* K2NbSbO6 (space group Fm-3m): PET-OMAD-S (machine-learned potential) bulk modulus B0 166 GPa
* TiRuAuSn (space group I-4m2): DFT (PBEsol) bulk modulus B0 181 GPa
* MgZrCuZn (space group F-43m): HISS bulk modulus B0 96 GPa
* Sc2O2BrI (space group P4mm): PET-OMat-S+D3(BJ) (machine-learned potential) bulk modulus B0 52 GPa
* MgY2ZrN4 (space group I-42m): MACE-MPA-0 (machine-learned potential) bulk modulus B0 108 GPa
* MgHg4STe4 (space group I-4m2): N12 bulk modulus B0 39 GPa
* V2Te (space group P4/nmm): rVV10 bulk modulus B0 66 GPa
* Sc5AlN6 (space group Cmmm): DFT (PBEsol) bulk modulus B0 215 GPa
* WC-type molybdenum phosphide: r2SCAN meta-GGA bulk modulus B0 230 GPa; vs lab value: bulk modulus = 213 GPa (WC-type hexagonal, powder, 300 K, high-pressure synchrotron XRD)
* BaLa2Se3 (space group P-3m1): PET-OMat-S (machine-learned potential) bulk modulus B0 53 GPa
* ScNiSn (space group F-43m): rev-vdW-DF2 bulk modulus B0 100 GPa
* WMoRh2 (space group Pmmm): PET-OMat-S (machine-learned potential) bulk modulus B0 270 GPa